crystal & space group & case & functional & remark & result & experiment \\
\hline
IrGe4 & C2/c & neutral Ir vacancy, 30-atom cell & r²SCAN & doubtful: the cells may differ in a second way, such as a distortion that only some of them made, so their differences needn't come from the stated change & density of electronic states g(E) within roughly 0.4 eV on either side of the Fermi level 0.282 states/eV per atom & - \\
NbW2S3Se3 & P3m1 & neutral S vacancy (site 3 of 3), 36-atom cell, from the pure elements & PET-OMat-S (machine-learned potential) & doubtful: it includes the strain energy of another functional's geometry & E$_f$ 3.45 eV & - \\
AlTi$_5$Zn$_4$ & P4/mmm, No. 123 & - & PET-OMat-S (machine-learned potential) & - & Voigt–Reuss–Hill shear modulus 45.97 GPa; modulus of elasticity (Hill average) 120.2 GPa; elastic stiffness coefficient c$_{11}$ 131.4 GPa; elastic stiffness coefficient c$_{12}$ 90.14 GPa; elastic stiffness coefficient c$_{13}$ 88.23 GPa; elastic stiffness coefficient c$_{33}$ 137.7 GPa & - \\
CSi$_5$ & P2/m, No. 10 & neutral silicon interstitial, 24-atom simulation cell & GFN1-xTB (tight binding) & - & density of electronic states g(E) within roughly 0.4 eV on either side of the Fermi level 0.132 states/eV per atom & - \\
AuCu2 & I4/mmm & (110) surface, 4.3 Å film & HSE & - & work function φ 4.86 eV & - \\
La$_3$Pd$_{12}$Ti & P4/mmm, No. 123 & strontium incorporated on the lanthanum sublattice (site 1 of 2), sublattice concentration 1/6 & r²SCAN+SOC & - & energy of substitution 1.56 eV & - \\
Sr2GaTaO6 & Fm-3m & neutral Sr vacancy, 40-atom cell & r²SCAN & - & average nearest-neighbor outward relaxation at the defect site 0.084 Å; maximum atomic displacement in the host lattice 0.084 Å & - \\
GeScTe & - & thin (100)-oriented layer, ~10 Å thick, indexed on the ordered crystal's axes, outermost Te replaced by Se & GGA-PBEsol & doubtful & density of electronic states g(E) within roughly 0.2 eV on either side of the Fermi level 0.345 states/eV per atom & - \\
Ag$_2$GeHgS$_2$Te$_2$ & Fmm2, No. 42 & - & GGA-PBEsol & - & density of electronic states g(E) within roughly 0.2 eV on either side of the Fermi level 0.099 states/eV per atom & - \\
FePd$_3$ & P6$_3$/mmc, No. 194 & neutral antisite iron on the palladium sublattice, 24-atom cell, Fe-rich growth conditions & HSE & doubtful: it includes the strain energy of another functional's geometry & E$_f$ -0.53 eV & - \\
rutile titanium dioxide & P4$_2$/mnm, No. 136 & (110) face, 6.5 Å thick & GGA-PBEsol & - & VBM depth below vacuum 7.52 eV & ionisation energy = 7.67 eV (single crystal, (110) face, UPS work function plus XPS valence-band edge) \\
Rh$_5$W & Amm2, No. 38 & (010) face, 6.8 Å thick & r²SCAN & - & surface energy σ 2.87 J m-2 & - \\
Ag3PtAu4Al8 & P1 & - & PET-OMat-S (machine-learned potential) & - & formation energy from the elements -0.34 eV atom⁻¹ & - \\
NbTi$_2$Zn$_3$ & P4/mmm, No. 123 & (110) face, 6.0 Å thick & r²SCAN+D3(BJ) & - & surface energy σ 2.38 J m-2 & - \\
Rh$_4$Sc$_3$Zn & R$\bar{3}$m, No. 166 & - & r²SCAN+SOC & - & density of electronic states g(E) within roughly 0.2 eV on either side of the Fermi level 0.289 states/eV per atom & - \\
Ge$_2$PdY$_2$ & P4/mbm, No. 127 & - & PET-MAD-S 1.6 (machine-learned potential) & - & volume per atom 20.6 Å^3/atom & - \\
1T-tantalum carbosulfide & P$\bar{3}$m1, No. 164 & - & r²SCAN+D3(BJ) & - & volume per atom 15.9 Å^3/atom & - \\
Ge$_2$O$_3$ & - & neutral germanium vacancy (3-fold site) in a sheet, 30-atom simulation cell & HSEsol & - & electron affinity χ 2.10 eV & - \\
AgH$_4$KTl$_2$ & Imm2, No. 44 & - & HSE06+BSE & - & median ħω of optical transitions 3.300 eV & - \\
GaMn$_2$W & P4/mmm, No. 123 & - & GGA-PBEsol & - & net magnetic moment μ 0.15 μB per atom & - \\
IrO$_7$Sc$_3$ & C222$_1$, No. 20 & neutral scandium interstitial, 44-atom simulation cell & DFT-LDA & not the ground state & density of electronic states g(E) within roughly 0.4 eV on either side of the Fermi level 0.382 states/eV per atom; spin polarisation near the Fermi level -28.62 %; net μ$_{spin}$ per cell 4.605 μB; maximum local spin moment 0.799 μB & - \\
Br$_4$CrLi & P2/m, No. 10 & ultrathin sheet, number of layers: 3 & HSE & - & hole eff. mass (directional harmonic avg.) 0.861 m_e; maximum local spin moment 3.040 μB & - \\
CrISe & P2$_1$/m, No. 11 & ultrathin sheet, number of layers: 2 & HSE & - & electron affinity χ 4.32 eV & - \\
Co$_4$Pt & I4/m, No. 87 & (110) face, 4.0 Å thick & PBEsol+DMFT & - & largest local d moment surviving at long times in the paramagnet 1.690 μB; largest instantaneous d-electron local moment 1.915 μB; ratio of the quasiparticle effective mass to the band mass 5.115 & - \\
MnPt$_2$Ta & P4/mmm, No. 123 & niobium incorporated on the tantalum sublattice, sublattice concentration 1/8 & r²SCAN & - & a 3.898 Å; c-axis length 3.969 Å; ⟨d⟩ from the doped site to its 12 NNs 2.778 Å; relative change in volume per atom 0.168 % & - \\
Ca$_3$InN$_3$ & Cmcm, No. 63 & neutral nitrogen interstitial, 28-atom simulation cell & LAK & - & net μ$_{spin}$ per cell 1 μB & - \\
Al$_2$As$_2$InN & P3m1, No. 156 & (11$\bar{2}$0) face, 9.6 Å thick & HSE & - & electron affinity χ 4.32 eV & - \\
O$_6$SnSr$_2$Zr & P2$_1$/c, No. 14 & - & r²SCAN+D3(BJ)-ATM & - & calculated E$_{gap}$ 4.92 eV & - \\
Sb$_2$Se$_6$Sn$_3$ & P$\bar{3}$1m, No. 162 & (10$\bar{1}$1) face, 9.3 Å thick & HSE & doubtful: this k-mesh is coarse for a metal & VBM depth below vacuum 4.27 eV & - \\
Br$_6$Ca$_2$Pb & - & selenium incorporated on the bromine sublattice (next to 1 Ca and 2 Pb) in a sheet, sublattice concentration 1/18 & r²SCAN & - & electron affinity χ 6.49 eV & - \\
AgPt & R$\bar{3}$m, No. 166 & (0001) face, 9.4 Å thick & r²SCAN+SOC & - & density of electronic states g(E) within roughly 0.2 eV on either side of the Fermi level 0.664 states/eV per atom & - \\
TaCr2 & Fd-3m & - & r²SCAN & - & a 6.893 Å & a = 6.95 Å (C15) \\